{"formula": "Ga6Te2SSe3", "case": "2D sheet", "xc": "PBEsol", "remark": "doubtful", "E_vac − E_VBM [eV]": 5.58}
{"formula": "In2Ga4PSb5", "sg": "Pm", "case": "neutral P-on-Ga antisite (site 4 of 4), 24-atom cell", "xc": "PBE", "avg. 1NN radial relaxation around the defect (+ outward, − inward) [Å]": -0.010, "displacement d_max of the most displaced host atom [Å]": 0.093}
{"formula": "WTiO5", "sg": "Pmn2_1, No. 31", "case": "(100) slab, 3.8 Å film", "xc": "revPBE", "calculated minimum direct band gap [eV]": 2.657}
{"formula": "GeBi2Te4", "sg": "R-3m, No. 166", "xc": "r2SCAN+rVV10", "volume per atom [Å^3/atom]": 32.7, "experiment": "volume = 29.61 Å³/atom (diffraction)"}
{"formula": "NbHfC2", "sg": "P-6m2, No. 187", "case": "(11-20) slab, 8.0 Å film", "xc": "r²SCAN", "surface formation energy [J m-2]": 3.50}
{"formula": "Pd6GeSi2", "sg": "P3", "case": "neutral N interstitial, 27-atom cell, from the pure elements", "xc": "SCAN", "remark": "doubtful: it includes the strain energy of another functional's geometry", "formation energy [eV]": 1.99}
{"formula": "Cd3GeS4", "sg": "R3m, No. 160", "case": "Ga_Ge, 1 in 4", "xc": "PBEsol", "cell parameter a [Å]": 7.600, "unit cell dimension c [Å]": 9.373, "mean distance between the dopant and its 3 nearest neighbours [Å]": 2.454, "change in average atomic volume [%]": -0.476}
{"formula": "Co5Fe2", "sg": "C2/m, No. 12", "case": "(100) slab, 3.9 Å film", "xc": "LDA", "total magnetic moment per atom [μB per atom]": 2.05}
{"formula": "Al5CuMoW", "sg": "P4/mmm, No. 123", "xc": "PET-MAD-S 1.6 (machine-learned potential)", "G_VRH [GPa]": 101.2, "E_Hill [GPa]": 248.4, "elastic stiffness constant C11 [GPa]": 253.4, "elastic stiffness constant C12 [GPa]": 148.6, "elastic stiffness constant C13 [GPa]": 72.03, "elastic stiffness constant C33 [GPa]": 278.3}
{"formula": "TaCrC2", "sg": "P-6, No. 174", "xc": "PBE", "volume per atom [Å^3/atom]": 10.6}
{"formula": "Sn2TiS6", "sg": "C2/m, No. 12", "case": "2D sheet, 1 layer", "xc": "PBE+D3(BJ)", "E_vac − E_VBM [eV]": 6.37}
{"formula": "NiPtGeSi", "sg": "Pmn2_1, No. 31", "xc": "AM05", "remark": "doubtful: it includes the strain energy of another functional's geometry", "ΔHf [eV/atom]": -0.56}